DFT results

rhombohedral Ca3SiO5 (space group R3m) (-0.5% uniaxial strain along [0001]) was studied in DFT-PBEsol, where its volume per atom equals 13.4 Å³ per atom. Measurements on unstrained Ca3SiO5 (R3m) find a volume of 13.10 Å³/atom (diffraction).